## tetragonal KAuC$_{2}$ in P4$_{2}$/mmc, tetragonal, -2.4% biaxial strain in the (001) plane
PBEsol results
calculated VBM–CBM gap: 1.69 eV

## tetragonal PdNiAgSn in I-4m2, tetragonal, on the lattice of PdNiCuSn
HSE06 results
calculated VBM–CBM gap: 0.00 eV

## BaBiO2Cl in Cmcm
HSEsol results
calculated VBM–CBM gap: 4.24 eV
measured: band gap 3.71 eV (powder, UV-vis diffuse reflectance)

## SrCu2GeS2Se2 in C2
HSE06 results
calculated VBM–CBM gap: 1.99 eV